DFT results

When RbKLi2Te2 in No. 99 is calculated with PET-OMat-S+D3(BJ) (machine-learned potential), the lowest zone-center optical phonon frequency (negative if imaginary) is 65.41 cm⁻¹.
We ran r2SCAN on Ca4LaB3O10 in No. 8 (at 10 GPa) (remark: without LO-TO splitting) and found that its maximum zone-center phonon frequency (no LO-TO splitting) is 1390 cm⁻¹.
When Al3P2As in No. 119 (+1.5% biaxial strain in the (001) plane, other dimensions held) is calculated with PBEsol, the lowest zone-center optical phonon frequency (negative if imaginary) is 105.6 cm⁻¹.
When cuprous iodide (CuI) in No. 216 (on the lattice of CuAt) is calculated with r2SCAN (remark: without LO-TO splitting), the maximum zone-center phonon frequency (no LO-TO splitting) is 89 cm⁻¹. Experimentally, unstrained CuI (F-43m) has a highest zone-centre phonon of 133 cm⁻¹ (single crystal, 80 K, Raman).
When Ga2AlN2As in No. 156 is calculated with PET-MAD-S 1.6 (machine-learned potential) (remark: without LO-TO splitting), the maximum zone-center phonon frequency (no LO-TO splitting) is 693 cm⁻¹.
When Ba2ZrPtO6 in No. 225 is calculated with PET-OMAD-S (machine-learned potential) (remark: without LO-TO splitting), the maximum zone-center phonon frequency (no LO-TO splitting) is 756 cm⁻¹.
When AgInGeS4 in No. 82 is calculated with PET-OMat-S (machine-learned potential), the bulk elastic modulus is 30 GPa.
When SrCaAuSb in No. 216 (on the lattice of SrCaAuBi) is calculated with PBEsol, the computed minimum direct band gap is 0.441 eV.
When ScAuCu in No. 123 is calculated with PBEsol, the density of states within about 0.4 eV of the Fermi energy is 0.355 states/eV per atom and the highest phonon frequency at q = 0 for the cell used in the calculation is 268.2 cm⁻¹.
We ran DD-r²SCANH on CdBeSSe in No. 31 (+2.4% biaxial strain in the (001) plane, other dimensions held) and found that its computed minimum direct band gap is 3.385 eV.
When In4AlP3Sb2 in No. 44 is calculated with HSE06, the atomic volume is 28.0 Å3/atom.
We ran SG4 on tetragonal potassium azide and found that its computed energy gap is 4.23 eV.
When weberite-type La3TaO7 in Cmcm (-1% uniaxial strain along [100]) is calculated with RS-DDH, the computed energy gap is 5.58 eV. Experiment gives unstrained La3TaO7 (orthorhombic weberite, Cmcm) a band gap of 4.6 eV.
When CsKBi2O4 in No. 5 is calculated with r2SCAN, the atomic volume is 22.4 Å3/atom.
We ran PET-OMat-S (machine-learned potential) on VPt2Al in No. 225 and found that its formation energy per atom is -0.58 eV atom⁻¹.
When TaNbN2 in No. 69 is calculated with AM05 (remark: doubtful: the cell and its end members may not have kept one structure), the enthalpy of mixing ΔH_mix from the Pm-3m end members NbN and TaN is -3.031 meV/atom.